TlSbF₆ (R3̄m, #166), starting from the R3̄m structure / PBEsol / calculated Eg (direct): 4.484 eV
InAcOSe₂ (P4/nmm, #129) / SCAN+rVV10 / calculated Eg (direct): 1.347 eV
BeMgGe₂P₄ (I4̄, #82) / PBEsol0 / calculated Eg (direct): 2.517 eV
ordered Ga₀.₅Al₀.₅As (R3m, #160) / PBEsol / calculated Eg (direct): 0.925 eV
ScNbO₄ (scandium niobium oxide) (P4̄m2, #115), fixed YNbO₄ cell / evGW0@r2SCAN / calculated Eg (direct): 3.317 eV; vs experiment: unstrained ScNbO4 (monoclinic wolframite-type, P2/c): band gap 4.8 eV (powder, UV-vis diffuse reflectance)
ordered Sb₂S₁.₅SeTe₀.₅ (P3m1, #156), uniaxial [11̄00] strain of +0.75% / HSE06+D3 / calculated Eg (direct): 0.770 eV / energy relative to the unstrained structure: 0.293 meV per atom / axial stress under uniaxial loading (tensile positive): 0.487 GPa
HgZn4S3Se2 (I-4m2) / DD-r2SCANH / calculated Eg (direct): 2.054 eV
La₃Cu₃Sb₄ (lanthanum copper antimonide) (I4̄3d, #220) / HSE06 / calculated Eg (direct): 0.574 eV / median photon energy of the optical transitions: 2.622 eV
BiTeF (P6₃mc, #186) / DD-RSH-CAM / calculated Eg (direct): 1.954 eV
Hf₂Ni₂AlAs (hafnium nickel aluminum arsenide) (I4̄2d, #122) / GW (G0W0@HSE06) / calculated Eg (direct): 1.121 eV
C2ZnN2 (I-42d), at 8 GPa / sX-LDA / calculated Eg (direct): 6.528 eV
SnGeSi4 (Cm) / PBEsol / calculated Eg (direct): 0.579 eV
SrSbAsO₆ (P3̄1m, #162) / HSE06 / calculated Eg (direct): 4.734 eV
LaVO₄ (lanthanum vanadium oxide) (I4₁/a, #88) / HSE06 / calculated Eg (direct): 4.886 eV
orthorhombic perovskite ZrCaO₃, external pressure of 12 GPa / DD-r2SCANH / calculated Eg (direct): 6.637 eV
Cs2NaRhF6 (Fm-3m) / DD-r2SCANH / calculated Eg (direct): 7.477 eV / median photon energy of the optical transitions: 18.90 eV
AgNa₅As₂S₈ (Pm, #6), uniaxial [010] strain of +1.5% / r2SCAN / calculated Eg (direct): 2.074 eV
Rb2SrSn2S4 (C2/m), +1% biaxial strain in the (001) plane / GW (G0W0@HSE06) / calculated Eg (direct): 2.071 eV
ordered SnTe₀.₂₅S₁.₇₅ (P3m1, #156), (0001)-plane biaxial strain: +3% / HSE06+D3(BJ) / calculated Eg (direct): 1.713 eV
Sc₂O₃ (scandium oxide) (Pbca, #61) / evGW0@r2SCAN / calculated Eg (direct): 6.613 eV; vs experiment: Sc2O3 (cubic, Ia-3): band gap 6.0 eV
C7H10O5 (P1), at 4 GPa / revPBE0 / calculated Eg (direct): 7.418 eV
Hf₂AgCuK₂O₆ (Amm2, #38) / PBEsol / calculated Eg (direct): 2.478 eV
ordered Cd₀.₂₅Mg₀.₇₅S₀.₅Te₀.₅ (R3m, #160) / HSE06 / calculated Eg (direct): 1.579 eV
KHSe (Cc) / HSE06 / calculated Eg (direct): 3.717 eV / median photon energy of the optical transitions: 8.252 eV
ordered YGa₂Sc₀.₅Al₀.₅N₄ (Amm2, #38), uniaxial [001] strain of -1% / DD-r2SCANH / calculated Eg (direct): 3.304 eV / median photon energy of the optical transitions: 7.670 eV
AgZnTaO4 (I-4) / HSE06 / calculated Eg (direct): 4.244 eV
CaY₂ZrO₆ (calcium yttrium zirconium oxide) (R3, #146) / HSE06 / calculated Eg (direct): 6.434 eV
wurtzite AlN (P63mc) / GLLB-SC / calculated Eg (direct): 6.545 eV; vs experiment: band gap 6.2 eV (2H, direct)
CaZrSe₃ (calcium zirconium selenide) (Pnma, #62), fixed SrZrSe₃ cell / r2SCAN / calculated Eg (direct): 0.791 eV
La₂Na₂SbCl₅ (I4/mmm, #139) / GW (G0W0@r2SCAN) / calculated Eg (direct): 0.648 eV
BaCaSnO4 (Cmc21), on the lattice of BaSrSnO4 / evGW0@r2SCAN / calculated Eg (direct): 4.676 eV
ordered W₀.₇₅Mo₀.₂₅O₃ (I4mm, #107), (110)-plane biaxial strain: -1% / evGW0@PBEsol / calculated Eg (direct): 1.377 eV